Simulation summary

In experiments on CoPt (P4/mmm), the ordered moment is 1.7 μB (for Co, on a powder).
Q: What does LDA give for L11 CoPt?
A: The density of states within about 0.2 eV of the Fermi level is 1.126 states/eV per atom, the mean Fermi velocity is 3.791 10⁵ m/s, the spin polarisation near the Fermi level is -63.54 % and the largest spin moment on one atom is 1.802 μB.

Q: What does DSH give for rhombohedral BiAlO3 (space group R3c) (+2.4% uniaxial strain along [11-20], other dimensions held)?
A: The calculated band gap is 4.86 eV.

Q: What does WC give for Heusler SnCo2Ti (space group Fm-3m, no. 225)?
A: The calculated band gap is 0.00 eV.

Q: What does PET-OMat-S (machine-learned potential) give for AlCr4CuSe8 (space group F-43m, no. 216) (uniaxial strain ε = -2% along [110])?
A: The volume is 20.6 Å³/atom.

Task: estimate the HSE06 result for GaAlTeSSe (space group Pc, no. 7) (shear strain of +3.38% between the [100] and [010] directions).
Answer: calculated smallest direct gap 2.794 eV

Measurements on unstrained NbKO3 (perovskite, Amm2) find a static permittivity of 700 (298 K).
Q: What does PBEsol give for rhombohedral NbKO3 (biaxial ε∥ = +2%, (10-10) plane)?
A: The static permittivity is 54.8.

Q: What does r2SCAN give for NiIrMnTa (space group Pmmm, no. 47) (remark: doubtful)?
A: The bulk modulus is 224 GPa.

Q: What does PBEsol give for Pb4Pd (space group Ccce, no. 68) (remark: doubtful)?
A: The density of states within about 0.2 eV of the Fermi level is 0.393 states/eV per atom.

When unstrained Lu2O3 (Ia-3) is measured, the refractive index is 1.93 (ceramic, at 532 nm).
Task: estimate the PBEsol result for Lu2O3 (space group Cmcm) (-3% biaxial strain in the (010) plane).
Answer: reflectance at 589 nm 16.36 %, refractive index at 589 nm 2.359, extinction coefficient at 589 nm 0.000, refractive index at 193 nm 2.713 and extinction coefficient at 193 nm 0.787

Q: What does r2SCAN+D3(BJ)-ATM give for C2MgN2Se2 (space group P21/c, no. 14)?
A: The volume is 19.6 Å³/atom.

Task: estimate the r2SCAN+D3(BJ) result for SbNO2H6 (space group Cmmm, no. 65) (remark: doubtful).
Answer: volume 10.2 Å³/atom

Q: What does PET-MAD-S 1.6 (machine-learned potential) give for KIF (space group I4/mmm, no. 139)?
A: The volume is 27.6 Å³/atom.

Q: What does r2SCAN give for In5AgY6 (space group Cmmm, no. 65) (uniaxial strain ε = -0.8% along [001])?
A: The calculated band gap is 0.00 eV.

Q: What does EAM (force field) give for Cu3Pt2Co2 (space group R3m, no. 160)?
A: The shear modulus (Hill average) is 48.99 GPa, the Young's modulus (Hill average) is 133.5 GPa, the elastic constant C11 is 249.5 GPa, the elastic constant C12 is 133.5 GPa, the elastic constant C13 is 106.2 GPa and the elastic constant C33 is 264.0 GPa.

Task: estimate the rVV10 result for C6H8B2Se4 (space group P-1, no. 2).
Answer: energy of formation -0.05 eV/atom

Q: What does r2SCAN give for Au9AgIn2 (space group I4/mmm) (I4/mmm order with 56% unlike pairs)?
A: The density is 16.13 g/cm³, the mean distance to the nearest neighbour is 2.927 Å, the lattice constant a is 5.870 Å and the lattice constant c is 25.22 Å.

Q: What does PET-OMat-S (machine-learned potential) give for Ti3FeRh2 (space group P4/mmm)?
A: The lowest optical phonon at the zone centre (negative if imaginary) is 64.15 cm⁻¹.

Q: What does r2SCAN give for Mg3BeS2Te2 (space group R3m, no. 160)?
A: The bulk modulus is 51 GPa.

Q: What does r2SCAN give for SnNa2MgSe4 (space group I-4, no. 82) (with the lattice vectors of MgAg2SnSe4) (remark: doubtful)?
A: The hole mass (harmonic mean over directions) is 0.719 m_e.

Task: estimate the PET-MAD-S 1.6 (machine-learned potential) result for CdH12TeO9 (space group R3, no. 146).
Answer: volume 9.6 Å³/atom

Q: What does PBEsol give for NiCoTi2Si2 (space group R3m, no. 160) (biaxial ε∥ = +3%, (0001) plane)?
A: The volume is 14.6 Å³/atom.

Q: What does PBEsol+DMFT give for Pd12MnHf3 (space group P4/mmm, no. 123) (shear strain of +4.5% between the [001] and [110] directions)?
A: The largest lasting moment of a d shell in the paramagnet is 4.164 μB and the largest instantaneous moment of a d shell is 4.233 μB.

Q: What does PBEsol give for SnPb4S2Te3 (space group I4mm) (+1.6% biaxial strain in the (001) plane)?
A: The volume is 30.9 Å³/atom.

Task: estimate the optB88-vdW result for YZrGe (space group P4/nmm).
Answer: density of states within about 0.2 eV of the Fermi level 0.858 states/eV per atom